Simulation summary

Compound; Space group; Method; E_f [eV/atom]; lab value
IrAl; Pm-3m; DFT (r2SCAN); -1.04; formation enthalpy = -0.9613 eV/atom (powder, direct synthesis calorimetry)
ScAl; Pm-3m, no. 221; DFT (r2SCAN); -0.49; -
Ru2Al3; I4/mmm, no. 139; DFT (r2SCAN); -0.77; -